Computed values

| Crystal | Space group | Case | experiment | Method | Remark | ω_max(Γ) [1/cm] |
|---|---|---|---|---|---|---|
| AgRbPo | #129 | - | - | PBEsol+D3(BJ)-ATM+SOC | without LO-TO splitting | 108 |
| gamma′-trinickel aluminide | - | +3.6% biaxial strain parallel to (110) | - | DFT (LDA) | without LO-TO splitting | 356 |
| BiSeBr (bismuth selenide bromide) | #186 | +0.75% biaxial strain parallel to (0001) | BiSeBr (Pnma): highest zone-centre phonon = 180 cm⁻¹ (film, Raman) | rVV10 | without LO-TO splitting | 177 |
| intermetallic Nb2Ta3 | #12 | - | - | DFT-PBEsol | without LO-TO splitting | 181 |
| HfZrV10 | C2/m | - | - | MACE-MPA-0 (machine-learned potential) | without LO-TO splitting | 250 |
| NbRuIrMo | Pmmm | - | - | DFT-PBEsol | without LO-TO splitting | 242 |
| scandium tungsten oxide (Sc6WO12) | #148 | with the lattice vectors of Ti6WO12 | - | DFT-PBEsol | without LO-TO splitting | 917 |
| intermetallic Mn3Pb | #225 | - | - | HISS | not the ground state; without LO-TO splitting | 156 |
| barium zirconium titanium nitride (Ba2ZrTiN4) | #99 | -1.2% biaxial strain parallel to (001) | - | DFT (r2SCAN) | without LO-TO splitting | 773 |
| Rb4HCl2Br | #10 | uniaxial strain ε = +1% along [100] | - | hybrid DFT (HSE06) | without LO-TO splitting | 435 |
| Be4Te3Se | #38 | biaxially strained by +3% in the (010) plane, cell otherwise fixed | - | DFT (r2SCAN) | without LO-TO splitting | 488 |
| cadmium mercury telluride (CdHg3Te4) | #121 | - | - | optPBE-vdW | without LO-TO splitting | 138 |
| LiAgCdSiSe3Te | P1 | - | - | MACE-MPA-0 (machine-learned potential) | without LO-TO splitting | 362 |
| intermetallic Mg2CoZn2Cd | #12 | - | - | DFT-PBEsol | without LO-TO splitting | 292 |
| intermetallic TiPtAl | #194 | uniaxial strain ε = +2.4% along [11-20] | - | PET-MAD-S 1.6 (machine-learned potential) | without LO-TO splitting | 333 |
| copper zinc aluminum sulfide (CuZn2AlS4) | #121 | - | - | PET-OMAD-S (machine-learned potential) | without LO-TO splitting | 426 |